Computed values

DFT-HSE06 predicts that tetragonal YCu2Ga2 (space group I4/mmm) has a volume of 17.2 Å³/atom. SevenNet-l3i5 (machine-learned potential) predicts that Cd2Sn2AsSb3 (space group C2) (+3% uniaxial strain along [100]) has a volume of 34.8 Å³/atom. PET-MAD-S 1.6 (machine-learned potential) predicts that trigonal Hg6Se5Te (space group P3m1) has a volume of 30.7 Å³/atom. PET-OMAD-S (machine-learned potential) predicts that tetragonal ordered PbS0.5Se0.25Te0.25 (space group P4mm) (+1.5% uniaxial strain parallel to [100]) has a volume of 28.7 Å³/atom. DFT-PBEsol predicts that trigonal Sn3Ge4C (space group P3m1) (-1% uniaxial strain parallel to [0001]) has a volume of 23.7 Å³/atom. DFT-PBEsol predicts that In2Ga3N3As2 (space group R3m) has a volume of 17.2 Å³/atom. GFN1-xTB (tight binding) predicts that Sn3Ge8Pb (space group P3m1) (-1.5% biaxial strain in the (11-20) plane) has a volume of 27.2 Å³/atom. MS2 gives SnSi6C (space group P-42m) (-1.2% biaxial strain in the (001) plane) a volume of 18.3 Å³/atom. SevenNet-l3i5 (machine-learned potential) gives monoclinic ordered AlTe0.5Se0.5 (space group C2) a volume of 22.4 Å³/atom. DFT (LDA) predicts that L10 NiFe ((110)-plane biaxial strain: +0.5%) has a volume of 10.5 Å³/atom. Measurements on unstrained NiFe (P4/mmm) find a volume of 11.49 Å³/atom (diffraction). revTPSS predicts that MoAl (space group Cmcm) has a volume of 15.0 Å³/atom. MACE-MPA-0 (machine-learned potential) predicts that rhombohedral ordered Mg0.2Cd0.2Zn0.6S (space group R3m) (+2% uniaxial strain parallel to [1-100]) has a volume of 22.1 Å³/atom. PET-MAD-S 1.6 (machine-learned potential) predicts that YCu4Al (space group F-43m) has a volume of 14.7 Å³/atom. DFT-PBEsol gives trigonal ScAgTe2 (space group P-3m1) a volume of 25.1 Å³/atom. DFT-HSE06 gives CuNiGe3O8 (space group Cm) (-1.5% biaxial strain in the (100) plane) a volume of 10.1 Å³/atom. DFT-HSE06 gives tetragonal VMn2 (space group I4/mmm) a volume of 11.2 Å³/atom.